Calculated properties

AgCN (silver cyanide) in R3m, -0.5% biaxial strain in the (11-20) plane by rev-vdW-DF2 -> average electron effective mass 0.61 mₑ
LiSr2AuO4 in P4/mmm by HSEsol -> calculated smallest valence-to-conduction band gap at the same k-point 2.968 eV
C4H5N3O2 in P1, +1% uniaxial strain along [010] by HSE06+D3 -> calculated smallest valence-to-conduction band gap at the same k-point 3.371 eV, directional harmonic mean hole mass ⟨1/m_h*⟩⁻¹ 1.589 mₑ, E(ε) − E(0) 0.044 meV per atom, uniaxial stress σ (positive in tension) 0.298 GPa
bcc argon by HSEsol -> calculated smallest valence-to-conduction band gap at the same k-point 10.14 eV; vs expt.: Ar (Fm-3m): band gap 14.15 eV
Na2MnTeO6 in R3, spins ferromagnetic by TM -> directional harmonic mean hole mass ⟨1/m_h*⟩⁻¹ 5.058 mₑ, highest spin moment of any atom 2.707 μB
Mg2Ni2Si3 in C2/m, +2% uniaxial strain along [100], other dimensions held by PET-OMAD-S (machine-learned potential) -> E(ε) − E(0) 3.103 meV per atom, uniaxial stress σ (positive in tension) 3.414 GPa
GeSeO in P31 by HSE06 -> average electron effective mass 0.36 mₑ
SrSc2ZrO6 in P4/mmm, on the lattice of SrAl2ZrO6 by WC -> calculated bandgap energy 1.2 eV
Ag5Pd3 in P2/m, on the lattice of Ag5Cu3 by HSE03 -> calculated bandgap energy 0.0 eV
FePd2Mn5 in I4/mmm, at 1.5 GPa by PBEsol (remark: doubtful) -> density of states within about 0.2 eV of the Fermi energy 1.270 states/eV per atom, near-E_F spin polarization 13.23 %, highest spin moment of any atom 1.950 μB
V6GaRh in Pm-3 by MACE-MPA-0 (machine-learned potential) -> speed of sound (longitudinal, polycrystalline) 5.817 km s⁻¹, speed of sound (shear waves, polycrystal) 2.997 km s⁻¹, Debye temperature from elastic wave velocities 419.1 K
Ge2Te5 in C2/m by PET-MAD-S 1.6 (machine-learned potential) -> frequency of the lowest Γ-point optical mode (negative values denote imaginary frequencies) 26.12 cm-1